DFT results

DFT (PBEsol) gives HfZrTa2O8 (Pm) (-3% uniaxial strain along [100]) an atomic volume of 10.8 A^3/atom.
SevenNet-0 (machine-learned potential) gives CuAlCr4S8 (F-43m) (at 9 GPa) an atomic volume of 16.2 A^3/atom.
DFT (PBEsol) gives Sc$_{5}$InN$_{6}$ (P2/m) an atomic volume of 11.4 A^3/atom.
DFT (PBE) predicts that Nd$_{2}$Mn$_{3}$FeGe$_{4}$ (P$\bar{4}$m2) has an atomic volume of 17.5 A^3/atom.
PET-OMAD-S (machine-learned potential) gives TiCo2Al2 (I4mm) (+1% uniaxial strain along [100]) an atomic volume of 12.5 A^3/atom.
DFT (PBEsol) predicts that InGaAs$_{2}$ (Cm) ((001) in-plane biaxial strain of -1%) has an atomic volume of 25.0 A^3/atom.
MACE-MPA-0+D3(BJ) (machine-learned potential) gives Sn$_{2}$PbSiO$_{8}$ (C2) an atomic volume of 13.8 A^3/atom.
PET-MAD-S 1.6 (machine-learned potential) gives W$_{2}$MoGe$_{3}$Si$_{3}$ (I4mm) ((001) in-plane biaxial strain of +1%) an atomic volume of 14.4 A^3/atom.
SevenNet-l3i5 (machine-learned potential) predicts that Ta3NbC4 (Pmmm) has an atomic volume of 11.3 A^3/atom.
PET-MAD-S 1.6 (machine-learned potential) gives MnP-type WP (+0.5% [100] uniaxial strain) an atomic volume of 14.6 A^3/atom. In experiments on unstrained WP (Pnma), the volume is 14.39 Å³/atom (diffraction).
SevenNet-0 (machine-learned potential) predicts that wurtzite SiGe (P6$_{3}$mc) has an atomic volume of 22.1 A^3/atom.
DFT (PBEsol) predicts that NaLaRuTaO$_{6}$ (F$\bar{4}$3m) has an atomic volume of 12.1 A^3/atom.
DFT (PBEsol) predicts that CdGePAs (R3m) has an atomic volume of 24.2 A^3/atom.
DFT (PBE) gives InVC$_{2}$ (P3m1) (+1% [0001] uniaxial strain) an atomic volume of 14.1 A^3/atom.
DFT-LDA gives Cu2NbN2Br (P-6m2) (+3% biaxial strain in the (10-10) plane) an atomic volume of 13.0 A^3/atom.
MACE-MPA-0+D3(BJ) (machine-learned potential) gives Td-TaIrTe$_{4}$ an atomic volume of 25.8 A^3/atom.